Simulation summary

[r²SCAN] Ga5AsSb4 in I-4m2, on the lattice of In5AsSb4: mean distance to the nearest neighbour = 2.791 Å, mean distance from the Ga site to its 4 nearest neighbours = 2.802 Å
[GGA-PBEsol] BaPdZn2 in R-3m: elastic constant C13 = 25.39 GPa, elastic constant C33 = 74.16 GPa, elastic constant C44 = 10.27 GPa, Poisson's ratio (Hill average) = 0.362, longitudinal speed of sound in a polycrystal = 3.381 km/s, transverse speed of sound in a polycrystal = 1.571 km/s
[GGA-PBEsol] ordered Ga1.5Al0.5NSb in R3m: volume = 18.5 Å³ per atom
[r²SCAN] NbCuNi6 in Cmmm, at 8 GPa: longest distance from Cu to its first shell of neighbours = 2.522 Å, change in volume = -3.364 %
[r²SCAN] zinc oxide (ZnO), +1.6% equibiaxial strain in (11-20): volume = 12.1 Å³ per atom [lab value: unstrained ZnO (P63mc): volume 11.90 Å³/atom (298 K, diffraction)]
[HSE] Ca2La4PdPt5 intermetallic in I4/mmm: computed band gap = 0.00 eV
[HSE] TlPO4 in I-4 (remark: doubtful: it relaxed to a cell whose proportions differ from the given one's by over 8%; without LO-TO splitting): highest zone-center phonon frequency = 1019 cm⁻¹
[rVV10] hafnium tin sulfide (HfSnS4) in P3m1, +3% strain applied along the [1-100] axis: volume = 23.7 Å³ per atom
[GGA-PBEsol] ZrRu2Sn intermetallic in Fm-3m: volume = 16.4 Å³ per atom
[r²SCAN] K3SbTe4 in I-43m: formation energy = -0.82 eV per atom
[GGA-PBEsol] ordered AlP0.5Sb0.5 in P3m1, +3% biaxial strain parallel to (0001), zero out-of-plane strain: energy relative to the unstrained cell = 20.41 meV/atom, mean in-plane stress, positive in tension = 4.185 GPa
[HSE] manganese zinc telluride (MnZn3Te4) in P-42m, +0.8% equibiaxial strain in (110): highest zone-centre vibration of the computed cell = 207.3 cm⁻¹, largest spin moment on one atom = 4.611 μB, energy relative to the unstrained cell = 0.997 meV/atom, mean in-plane stress, positive in tension = 0.663 GPa
[DFT-LDA] ordered NaBr0.75I0.25 in Pm-3m: volume = 26.1 Å³ per atom
[AM05] L12 TiPd3 in Pm-3m, +3% strain applied along the [111] axis (remark: doubtful: the average over energy may be far from the value at the Fermi level itself, and can even change the other way): density of states within about 0.2 eV of the Fermi level = 0.608 states/eV per atom, mean Fermi velocity = 2.019 10⁵ m/s
[GGA-PBEsol] beryllium lead cadmium sulfide (BePbCd2S4) in I-42m: volume = 23.0 Å³ per atom
[RPA@PBEsol] ScCo2In intermetallic in Fm-3m (remark: doubtful: it includes the strain energy of another functional's geometry): formation energy = -0.23 eV per atom